Computed values

| formula | space group | functional | result | measured |
|---|---|---|---|---|
| SrGe(AsO$_{4}$)$_{2}$ | C2/m, no. 12 | r2SCAN meta-GGA | electrons per atom (filled shells, As 4p) 1.2; band centre from the valence band top (filled shells, As 4p) -4.74 eV; electrons per atom (filled shells, O 2p) 5.0; band centre from the valence band top (filled shells, O 2p) -2.45 eV | - |
| MnCo$_{3}$ | P$\bar{6}$m2, no. 187 | r2SCAN meta-GGA | energy of formation 0.13 eV/atom | - |
| Li$_{2}$CoCl$_{4}$ | P2/m, no. 10 | r2SCAN+U | Neel temperature 10 K; mean field temperature 18 K; Curie Weiss temperature 7.6 K; magnon bandwidth 5.4 meV; fastest magnon speed 0.91 km/s; slowest magnon speed 0.35 km/s | Li2CoCl4 (Cmmm): Néel temperature 6.8 K (by magnetic susceptibility, on a powder) |
| Y$_{3}$Ni$_{3}$Ga | Cmcm, no. 63 | r2SCAN meta-GGA | colour CIELAB (L*) 79; colour CIELAB (a*) 0.00; colour CIELAB (b*) 1; colour CIELAB (C*) 1 | - |
| C$_{24}$H$_{40}$CoN$_{2}$Si$_{2}$ | P$\bar{1}$, no. 2 | r2SCAN+rVV10 shifted to the HSE06 gap | refractive index at 589 nm (at 18° from a) 1.67; refractive index at 589 nm (at 28° from c) 1.75; refractive index at 589 nm (at 58° from b) 1.76 | - |
| rutile-type RhO$_{2}$ | - | r2SCAN meta-GGA | unscreened plasma energy of free electrons 3.11 eV; least unscreened plasma energy over polarisations 2.93 eV; lowest plasmon 10.09 eV; sunlight absorbed by an opaque piece 64 %; daylight through a 10 nm film 58 %; width of hyperbolic range 0.00 eV | - |
| Mg$_{2}$PdBi$_{2}$ | Ibam, no. 72 | r2SCAN meta-GGA | plasma frequency 4.12 eV; rms Fermi velocity 6.19 ×10⁵ m/s; resistivity times mean free path 18.9 ×10⁻¹⁶ Ω m²; lowest plasma frequency 3.90 eV; highest plasma frequency 4.36 eV; resistivity times mean free path along best axis 17.5 ×10⁻¹⁶ Ω m² | - |
| Nb$_{2}$VRh$_{9}$ | P4/mmm, no. 123 | r2SCAN meta-GGA | colour CIELAB (L*) 86; colour CIELAB (a*) -1; colour CIELAB (b*) -1; colour CIELAB (C*) 2 | - |